β-HgS in F-43m by HSE => computed direct gap E_g^dir 0.39 eV, computed energy gap including spin-orbit interaction 0.34 eV [experimental value: HgS (F-43m): optical gap 0.54 eV (film, absorption edge from transmission and reflection)]